When LiBr (Fm-3m) is measured, the volume is 20.81 Å³/atom (diffraction). r²SCAN+rVV10 predicts that rock-salt LiBr (space group Fm-3m) has a volume per atom of 20 A^3/atom.
In the lab, RbCl (Fm-3m) shows a volume of 35.60 Å³/atom (diffraction). GGA-PBE predicts that rock-salt RbCl (space group Fm-3m) has a volume per atom of 38 A^3/atom.
Measurements on unstrained AuZn (Pm-3m) find a volume of 15.58 Å³/atom (diffraction). PBE+D3 predicts that B2 AuZn (space group Pm-3m) (+0.5% uniaxial strain along [111]) has a volume per atom of 16 A^3/atom.
Experiment gives Li3As (P63/mmc) a volume of 16.27 Å³/atom (diffraction). GGA-PBEsol gives Li3As (space group P63/mmc) a volume per atom of 16 A^3/atom.